Formula; Space group; System; Method; Remark; Result; experiment
Pb2SnHf3O9; Cmmm; -; hybrid DFT (HSE06); -; "calculated minimum direct band gap 3.175 eV; median energy of optical transitions 7.022 eV"; -
Zn2HgCdS4; I-42m, no. 121; +2% [001] uniaxial strain; DD-PBE0; -; calculated minimum direct band gap 1.830 eV; -
SiCl4; I-43m; -; HSE06+D3; -; "calculated minimum direct band gap 7.675 eV; directionally averaged hole effective mass (harmonic mean) 2.727 m0; median energy of optical transitions 12.11 eV"; -
SrLi4CS; P-6m2, no. 187; -; DFT (PBEsol); -; calculated minimum direct band gap 0.920 eV; -
SiO2; Cc; +3% shear strain between [010] and [001]; DFT (r2SCAN); -; calculated minimum direct band gap 6.330 eV; unstrained SiO2 (P42/mnm): optical gap = 8.75 eV (single crystal, 290 K, optical absorption threshold)
Ge4Se3Te; Pm, no. 6; +0.8% [010] uniaxial strain; hybrid DFT (HSE06); -; calculated minimum direct band gap 1.185 eV; -
CuPS2; R3m, no. 160; lattice fixed to that of CuAsS2; DFT (PBEsol); -; calculated minimum direct band gap 0.515 eV; -
InHg2CuS4; Cm, no. 8; -; hybrid DFT (HSE06); -; calculated minimum direct band gap 0.683 eV; -
C14H14Cl2N2OZn; P-1, no. 2; P = 3 GPa; rVV10; doubtful: the cell isn't fully relaxed; calculated minimum direct band gap 1.703 eV; -
CSe2 (carbon diselenide); P42/mnm, no. 136; -; HSE06+D3; -; "calculated minimum direct band gap 3.255 eV; elastic tensor component C11 2.77 GPa; elastic tensor component C12 2.78 GPa; elastic tensor component C13 2.48 GPa; elastic tensor component C33 3.88 GPa; elastic tensor component C44 0.92 GPa"; -
PbIn2Te4; I422; on the lattice of BaIn2Te4; hybrid DFT (HSE06); -; "calculated minimum direct band gap 1.416 eV; directionally averaged hole effective mass (harmonic mean) 0.363 m0"; -
CaPdO3; P63mc; -; r2SCAN+rVV10; -; calculated minimum direct band gap 2.004 eV; -